DFT results

Calculations on RbAu2PTe4 (I222) with hybrid DFT (HSE06) yield a calculated lowest direct bandgap of 1.308 eV.

Calculations on Se2 Sn1 Zn1 (Pmmn) with sX-LDA yield a calculated lowest direct bandgap of 0.978 eV and a median ħω of optical transitions of 3.159 eV.

With DFT (r2SCAN), we obtain for Al1 O3 Y1 (R3̄c) (-1.2% (0001) biaxial strain) a calculated lowest direct bandgap of 5.763 eV.

With hybrid DFT (HSE06), we obtain for Ge3 O2 Se4 (P1) (+1.2% (010) biaxial strain) a calculated lowest direct bandgap of 2.404 eV.

With WC, we obtain for Ag1 Au1 Rb2 Se2 (C2/m) a calculated lowest direct bandgap of 1.585 eV.

With DSH, we obtain for rutile SnO₂ a calculated lowest direct bandgap of 4.104 eV. When it is measured, the band gap is 3.8 eV (rutile, powder, UV-vis-NIR diffuse reflectance).

Calculations on Mg2 Pb1 Sb4 Si1 (I4̄) (-0.8% (001) biaxial strain) with optB88-vdW (remark: doubtful: the gap is so narrow that the bands may be crossed or inverted) yield a calculated lowest direct bandgap of 0.136 eV.

With hybrid DFT (HSE06), we obtain for Ge3 Si2 (C2/m) a calculated lowest direct bandgap of 1.441 eV.

Calculations on Br3 Li1 Sn1 (P2₁/m) (sheared by +2.25% between the [100] and [010] axes) with DFT (r2SCAN) yield a calculated lowest direct bandgap of 3.059 eV.

With HISS+SOC, we obtain for K3Ag2AuF6 (C2/m) a calculated lowest direct bandgap of 4.751 eV, a Voigt–Reuss–Hill shear modulus of 4.82 GPa, an E_Hill of 13.40 GPa, an isotropic Poisson ratio (VRH) of 0.388, a polycrystalline longitudinal elastic wave velocity vl of 2.579 km s⁻¹ and a speed of sound (shear waves, polycrystal) of 1.101 km s⁻¹.

Calculations on In3Al2As5 (R3m) (at 3 GPa) with hybrid DFT (HSE06) yield a calculated lowest direct bandgap of 1.261 eV.

Calculations on As1 Ba1 Hg1 K1 (F4̄3m) with PBEsol+D3(BJ) yield a calculated lowest direct bandgap of 1.001 eV.

With DFT (r2SCAN), we obtain for KCaBr3 (Cmcm) (-1.5% biaxial strain in the (001) plane) a calculated lowest direct bandgap of 5.170 eV.

With DFT (LDA), we obtain for Ga2SiSe (I-42d) a calculated lowest direct bandgap of 0.970 eV.

Calculations on MgGeN2 (R3m) with TPSS yield a calculated lowest direct bandgap of 0.246 eV. Experimentally, MgGeN2 (Pna21) has a band gap of 4.28 eV (film, optical transmittance).

Calculations on Cu3AgCl4 (I-42m) (-0.8% biaxial strain in the (001) plane) with hybrid DFT (HSE06) yield a calculated lowest direct bandgap of 2.179 eV, a total energy per atom referenced to zero strain of 0.217 meV/atom and an avg. in-plane stress (+ = tension) of -0.202 GPa.